Computed values

## AsTaO4 (Cmmm)
SevenNet-l3i5 (machine-learned potential) results
atomic volume: 12.5 Å3/atom

## MnCoP (Pnma), -1% biaxial strain in the (100) plane
PET-OMat-S (machine-learned potential) results
atomic volume: 11.2 Å3/atom
expt.: unstrained MnCoP (Pnma): volume = 11.64 Å³/atom (diffraction)

## CsAlO2 (Fd-3m, cubic)
GLLB-SC results
electron effective mass m*: 0.38 m_0

## MgLa6Al (P4/mmm, tetragonal), ε_[001] = +1%, uniaxial
PW91 results
electronic density of states near the Fermi level (within about 0.2 eV): 1.298 states/eV per atom

## MnZnO2 (Pmc21, orthorhombic), (001) in-plane biaxial strain of -2%
PET-OMat-S (machine-learned potential) results
atomic volume: 13.0 Å3/atom

## WO2, sheet
PBE results
electron affinity χ: 4.99 eV

## CsMn2F7 (Cmmm, orthorhombic)
PBE+U results
a: 6.427 angstrom
cell parameter along the b axis: 12.97 angstrom
cell length c: 3.890 angstrom

## Fe5Cu4Pt (P4/mmm, tetragonal)
PET-OMat-S (machine-learned potential) results
minimum optical phonon frequency ω_min at the Γ point (imaginary modes negative): 52.52 cm⁻¹

## half-Heusler MnPdSb (F-43m, cubic), spin polarization neglected
SCAN results
remark: doubtful: it includes the strain energy of another functional's geometry
energy difference ΔE with respect to the ferromagnetically initialised state: 3145 meV per Mn atom

## SnSi5 (P3m1, trigonal)
LDA results
stiffness matrix element C44: 48.61 GPa
VRH Poisson's ratio: 0.243
empirically predicted hardness HV: 7.788 GPa
isotropic aggregate VP: 6.757 km s⁻¹
transverse sound velocity vt of the polycrystalline aggregate: 3.935 km s⁻¹
Debye temperature from elastic wave velocities: 467.2 K

## AlV (P4/mmm)
PBE results
atomic volume: 14.3 Å3/atom

## AlN, (11-20) in-plane biaxial strain of +0.8%
GW (G0W0@PBE) results
calculated energy gap: 5.70 eV
expt.: unstrained AlN (2H, P63mc): band gap = 6.2 eV (direct)

## Mn6RuPtN2 (P4/mmm, tetragonal), (001) in-plane biaxial strain of +0.75%
PBEsol results
remark: doubtful
strain perpendicular to the (001) plane: -0.430 %

## ordered InP0.5Sb0.5 (R3m, rhombohedral)
PBE results
remark: without LO-TO splitting
highest Γ-point phonon frequency: 280 cm⁻¹

## Pb3ZrSn2O9 (P4mm, tetragonal), in the Pb3ZrTi2O9 lattice
HSE06 results
calculated minimum direct band gap: 3.992 eV

## MgZn5Te6 (R3, rhombohedral)
PBEsol results
atomic volume: 28.9 Å3/atom